Interstitial Li in Ca2Hf3O8 in C2/m was studied in r2SCAN, against HSE06's band edges, where its donor ionization energy equals 0.62 eV and its depth of the deepest CTL from the closest band edge equals 0.62 eV.
The (111) face of L12-ordered Cu₃Ag was studied in RPA, on RPBE's structures (remark: relaxed again to a volume 8% larger than its try's), where its adsorption energy of CO in the random phase approximation equals -0.53 eV.
HfNb₂C₃ in No. 164 was studied in r2SCAN, where its elongation of the equilibrium crystal habit equals 1, its flatness of the Wulff construction equals 1, its Wulff area ratio A_{hkl}/A_total for the dominant form equals 100 %, its Wulff-shape surface energy Σγ_hkl A_hkl/ΣA_hkl equals 1.662 J/m2, its E_f of a 5 nm nanoparticle equals -0.623 eV per atom and its sphericity Ψ of the equilibrium particle shape equals 0.81.
Li₃Ca₂SbO₆ in No. 12 was studied in r2SCAN+U, scaled to measurement, where its photoluminescence (PL) emission energy of divalent manganese from r2SCAN with a Hubbard U correction equals 1.67 eV.
The (112) face of Sc₂Mn₃Co in No. 63 was studied in r2SCAN, where its workfunction equals 3.41 eV.
Within r2SCAN+rVV10, Zr2GeTe in P63/mmc is found to have a magnetic moment per atom of 0.00 μB per atom.
Within r2SCAN+rVV10, Ni in Fm-3m (no spin) is found to have a calculated energy gap of 0.00 eV. In the lab, Ni (Fm-3m) shows a band gap of 0 eV (a metal, no gap).
Within r2SCAN+rVV10, Sr₂PdCu in No. 11 is found to have a modulus of rigidity (G) of 19 GPa and an E of 50 GPa.
Within r2SCAN, the (111) face of FeCo₃ in No. 221 is found to have a r2SCAN molecular adsorption energy of H₂O of -0.53 eV.
Within RPBE, MgAlSi in No. 62 (remark: +1.83 eV and +1.73 eV on other faces) is found to have a RPBE adsorption energy difference E_ads(H) − E_ads(O) of 1.94 eV.
Within an estimate of Ce³⁺'s light (PBEsol ΔSCF and a learned potential's force constants), langasite-type La₃Ga₅HfO₁₄ is found to have an estimated Stokes shift of the Ce³⁺ emission of 0.29 eV and an estimated spectral width of each of the two luminescence bands of trivalent cerium at 300 K of 215 meV.
The (001) surface of Li3Zn2Ga9 in Immm was studied in r2SCAN, where its r2SCAN molecular adsorption energy of H₂O equals -0.71 eV.